the TiNi2Si3 (101) surface [#139] (11.0 Å thick) was studied in AM05 (remark: doubtful: it includes the strain energy of another functional's geometry), where its surface energy equals 2.16 J m⁻². CaY2Ru [#123] was studied in DFT (r2SCAN), where its mean atomic volume equals 28.5 A^3/atom. Within HISS, a neutral missing tin atom in MnCu4Sn [#8] (supercell of 36 atoms) is found to have a total spin moment ms of the cell of 0.442 μB and a maximum local spin moment of 4.599 μB. Within SCAN+rVV10, the In4P3Sb (11-20) surface [#160] (4.3 Å thick) is found to have an ionisation energy of 5.42 eV. Hf5BN4 [I4/m] was studied in BLYP, where its electronic DOS in a window of about ±0.4 eV centered on the Fermi energy equals 0.252 states/eV per atom. Gold substituting for copper in Hf4RhCu [#123] (1-in-4 replacement) was studied in rev-vdW-DF2 (remark: doubtful: it includes the strain energy of another functional's geometry), where its substitution energy equals -0.90 eV. Mercury substituting for sodium (site 3 of 3) in Na3InCl6 [#146] (1-in-9 replacement) was studied in hybrid DFT (HSE06), where its calculated largest gap near EF equals 2.170 eV, its calculated energy gap between occupied and unoccupied states equals 0.956 eV, its total spin moment ms of the cell equals 0.995 μB and its maximum local spin moment equals 0.466 μB. Within DFT (PBEsol), the VAu (010) surface [#11] (5.5 Å thick) is found to have a work function Φ of 4.42 eV. Within DFT (PBEsol), Ru4Pt2CoNiAl8 [#139] is found to have a mean atomic volume of 13.1 A^3/atom. Within DFT (r2SCAN), Ag2BiSbF8 [#139] (remark: doubtful: the cell and its end members may not have kept one structure) is found to have an excess enthalpy over a mechanical mixture of P4/mmm AgBiF4 and P4/mmm AgSbF4 of 0.057 meV atom⁻¹. Experiment gives CdTe (P63mc) a band gap of 1.47 eV (film, UV-Vis absorption). Si substituting for Cd in wurtzite CdTe [P63mc] (1 in 18) was studied in hybrid DFT (HSE06), where its calculated largest gap near EF equals 1.012 eV and its calculated energy gap between occupied and unoccupied states equals 1.012 eV. Within hybrid DFT (HSE06), a neutral oxygen interstitial defect in Ba6Ga5N [#167] (supercell of 24 atoms) (remark: doubtful: the average over energy may be far from the value at the Fermi level itself, and can even change the other way) is found to have an electronic DOS in a window of about ±0.4 eV centered on the Fermi energy of 0.308 states/eV per atom.